DFT results

With DFT (PBE), we obtain for CuAu-ordered GaAlN2 [P-4m2] a computed lowest direct bandgap of 2.646 eV. Calculations on HgCdC2S6 [R-3, #148] with HSE06@PBE yield a computed lowest direct bandgap of 1.780 eV. Calculations on Li2TaSbO6 [R3] (+3% shear strain between [0001] and [11-20]) with HSE06@PBE yield a computed lowest direct bandgap of 5.264 eV. With HSE06@PBE, we obtain for Ta2LiRbO6 [P4/mmm, #123] a computed lowest direct bandgap of 4.013 eV. Calculations on ordered Cd0.25Zn0.75O [P3m1, #156] (+4.5% [0001] uniaxial strain) with LDA (VWN) (remark: doubtful: the gap is so narrow that the bands may be crossed or inverted) yield a computed lowest direct bandgap of 0.047 eV. In experiments on Cd0.25Zn0.75O (alloy, P63mc), the band gap is 2.46 eV (film, near-band-edge luminescence). With DFT (PBE), we obtain for zinc-blende ZnO a computed lowest direct bandgap of 0.616 eV. In the lab, ZnO (F-43m) shows a band gap of 3.27 eV (zinc blende). With DFT (PBEsol), we obtain for MgCdS2 [R3m] (+3% biaxial strain in the (10-10) plane) a computed lowest direct bandgap of 1.580 eV. With r2SCAN meta-GGA, we obtain for SrTi2GeO6 [P4/mmm] (at 2 GPa) a computed lowest direct bandgap of 2.595 eV.